First-principles data

* I4 Zr1 in P2/c: r2SCAN+D3(BJ) mass per unit volume 4.809 g/cm3, mean NN distance 2.781 Å, cell length a 7.268 Å, length of lattice vector b 8.458 Å, c lattice constant 7.099 Å, β (conventional cell) 108.6 degrees; vs measured: density 4.793 g/cm³ (monoclinic)
* ZrNiAl-type YPdAl: PBEsol mass per unit volume 6.344 g/cm3, mean NN distance 2.750 Å, cell length a 7.256 Å, c lattice constant 3.828 Å, average first-shell bond length around the Pd site 2.804 Å; vs measured: a = 7.22, c = 3.943 Å (300 K, X-ray powder diffraction)
* rock-salt AgBr in Fm-3m, started as P21/m: r2SCAN mass per unit volume 6.442 g/cm3, mean NN distance 2.892 Å, cell length a 5.785 Å, minimum distance from Ag to any other atom 2.892 Å; vs measured: density 6.5 g/cm³ (NaCl structure), a = 5.76 Å
* SnPbSeTe in Pm: r2SCAN+rVV10 mass per unit volume 7.086 g/cm3, mean NN distance 2.961 Å, cell length a 4.502 Å, length of lattice vector b 4.414 Å, c lattice constant 12.56 Å, β (conventional cell) 91.11 degrees